DFT results

Crystal & Symmetry & Case & Functional & Result & expt. \\
\hline
orthorhombic In$_4$PAs$_3$ & Pmm2, No. 25 & ε$_{biax}$ = +2.4% in the (001) plane & GFN1-xTB (tight binding) & strain energy per atom 4.694 meV atom⁻¹; half-trace of the in-plane stress tensor (compression negative) 1.139 GPa & - \\
YAlO3 & Pnma & - & MACE-MPA-0 (machine-learned potential) & average volume per atom 10.5 Å3/atom & YAlO3 (P63/mmc): volume 12.34 Å³/atom (diffraction) \\
rhombohedral TiWCo$_4$ & R$\bar{3}$m, No. 166 & - & r2SCAN & E$_f$ -0.07 eV per atom & - \\
MoCoSi & F-43m & - & PBEsol & c$_{44}$ 90.17 GPa; maximum atom-resolved spin moment 0.333 μ_B; Drude plasma energy ħω_p averaged over directions 3.559 eV; direction-averaged ρλ 9.360 10⁻¹⁶ Ω m²; VRH Poisson's ratio 0.323; v$_L$ (polycrystal) 6.838 km s⁻¹ & - \\